compound	symmetry	experiment	theory	atomic volume [Å³/atom]
Mg3AgSb3	Cm, #8	-	r2SCAN+rVV10	25.0
ZrRu2O7	C2/c, #15	-	r2SCAN+rVV10	11.2
Fe2O(O2)2	I422, #97	-	r2SCAN+U	15.1
MnNH·NH3	P2_1/c, #14	MnH4N2 (I41/acd): volume 9.42 Å³/atom (diffraction)	r2SCAN+rVV10	8.9
ScAlZrSe5	Pm, #6	-	r2SCAN+rVV10	25.8
LaCo2AlO5	P1, #1	-	r2SCAN+U	10.8
YMo4N5	Pca2_1, #29	-	r²SCAN	12.1
PNTe	P1, #1	-	r2SCAN+rVV10	21.5